Computed values

crystal, symmetry, case, method, remark, result, experiment
Mo2ZrTiN4, Pmm2, -, DFT (PBEsol), -, cell volume per atom 10.2 Å³ per atom, -
Ca2Cd6SiGe, P4mm, -2.4% uniaxial strain along [001], MACE-MPA-0 (machine-learned potential), -, strain energy per atom 2.042 meV per atom; uniaxial stress (tension positive) -1.098 GPa, -
Pb2HfTiO6, Fm-3m, -2.25% biaxial strain in the (001) plane, hybrid DFT (HSE06), "doubtful: the step to a band edge, which was taken from another method's bands, may not hold here", calculated Eg (direct) 3.841 eV, -
Ti4MoN5, R-3m, +1% biaxial strain in the (0001) plane, PET-OMat-S (machine-learned potential), -, strain energy per atom 2.316 meV per atom; mean biaxial stress (tension positive) 3.811 GPa, -
WMoSe2Te2, P-6m2, -, MACE-MPA-0+D3(BJ) (machine-learned potential), -, cell volume per atom 22.4 Å³ per atom, -
Hf3Zr3N4, Cm, +1% uniaxial strain along [001], DFT (PBEsol), -, DOS near EF (about ±0.2 eV) 0.451 states/eV per atom; strain energy per atom 1.173 meV per atom; uniaxial stress (tension positive) 3.079 GPa, -
beta-tin Si, -, +1% biaxial strain in the (001) plane, PET-OMAD-S (machine-learned potential), -, strain energy per atom 1.971 meV per atom; mean biaxial stress (tension positive) 2.070 GPa, -
Cd3SSe2, I-4m2, -, HSE06@PBE, -, calculated Eg (direct) 1.416 eV, -
ZnP4, P21/c, on the lattice of CdP4, AM05, -, calculated bandgap energy 0.60 eV, -
Ga2Al4N3Sb3, P3m1, -, rVV10, -, cell volume per atom 18.5 Å³ per atom, -
rhombohedral MoS2, -, +2% uniaxial strain along [0001], GFN1-xTB (tight binding), doubtful: it relaxed to a cell whose proportions differ from the given one's by over 8%, strain energy per atom 1.449 meV per atom; uniaxial stress (tension positive) 1.226 GPa, -
ScAlGa6O12, P1, +1.5% biaxial strain in the (001) plane, DFT (PBE), -, cell volume per atom 11.3 Å³ per atom, -
PdO2, I41/amd, -0.5% uniaxial strain along [001], DFT (PBE), -, cell length a 3.983 angstrom; c 9.721 angstrom; density ρ 5.963 g/cm3; average nearest-neighbor distance 1.984 angstrom; distance from oxygen to the closest atom in its first coordination shell 1.984 angstrom; maximum first-shell O–neighbour separation r_max 2.041 angstrom, "unstrained PdO2 (rutile, P42/mnm): density 7.44 g/cm³ (powder, pycnometric)"
Fe3CoPdNi, Amm2, -1.5% uniaxial strain along [001], DFT (PBEsol), -, net spin moment 1.73 μ_B/atom, -
AlOCl, Pmmn, -, PBE+D3, -, calculated bandgap energy 5.73 eV, -
TiWN2, R-3m, -, DFT (PBE), -, cell volume per atom 9.9 Å³ per atom, -
Li2Co3TaO8, R-3m, -, DFT (PBEsol), -, cell length a 5.770 angstrom; c 13.87 angstrom; density ρ 6.225 g/cm3; average nearest-neighbor distance 1.907 angstrom, -
AlB3N4, Amm2, -, rVV10, -, cell volume per atom 10.3 Å³ per atom, -
B1 InN, -, -, GFN1-xTB (tight binding), -, cell volume per atom 14.3 Å³ per atom, InN (P63mc): volume 15.39 Å³/atom (diffraction)
Na2LiTe3, Cmcm, -, PET-MAD-S 1.6 (machine-learned potential), -, formation energy per atom -0.83 eV per atom, -
NiPt2, Fm-3m, -, TPSS, -, DOS near EF (about ±0.2 eV) 1.037 states/eV per atom; spin polarization ratio near the Fermi energy -41.27 %; maximum atom-resolved spin moment 0.939 μB, -
Tl3AsS3, R3m, -, DFT (PBEsol), -, cell volume per atom 25.7 Å³ per atom, volume 26.41 Å³/atom (diffraction)
AlB2-type MgB2, -, -, rev-vdW-DF2, -, cell volume per atom 9.7 Å³ per atom, volume 9.68 Å³/atom (diffraction)
ferroelectric LiTaO3, -, +2.4% biaxial strain in the (11-20) plane, DFT (PBEsol), -, strain along the (11-20) plane normal -1.385 %, -
Nb2S3Se, -, 2D form, DFT (PBE), -, average nearest-neighbor distance 2.499 angstrom; thickness between the outermost atoms 3.289 angstrom; cell length a 3.377 angstrom; unit-cell parameter b 5.851 angstrom; average Nb-site bond length (6 nearest neighbors) 2.516 angstrom, -
Au4VO4, I-42m, +2% uniaxial strain along [001], DFT (PBEsol), -, cell length a 8.091 angstrom; c 4.108 angstrom; density ρ 11.15 g/cm3; average nearest-neighbor distance 1.957 angstrom; distance from oxygen to the closest atom in its first coordination shell 1.733 angstrom; maximum first-shell O–neighbour separation r_max 1.733 angstrom, -
MgHfZr2, Pmm2, -, DFT (PBEsol), doubtful, average vF 1.997 10⁵ m/s, -
Nb2Se5, Pbam, -, MACE-MPA-0 (machine-learned potential), -, cell volume per atom 29.8 Å³ per atom, -
W3Si, P42/nbc, -, r2SCAN+SOC, -, DOS near EF (about ±0.4 eV) 0.502 states/eV per atom, -
NiRuAl6, P-6m2, -, PET-OMat-S (machine-learned potential), -, cell volume per atom 15.1 Å³ per atom, -
half-Heusler MnNiSb, F-43m, -, vdW-DF-cx, -, net spin moment 1.33 μ_B/atom, saturation moment per atom 1.28 μB (C1b)
SnSi4C5, R3m, -0.5% biaxial strain in the (0001) plane, GFN1-xTB (tight binding), -, electron effective mass m* 0.67 mₑ, -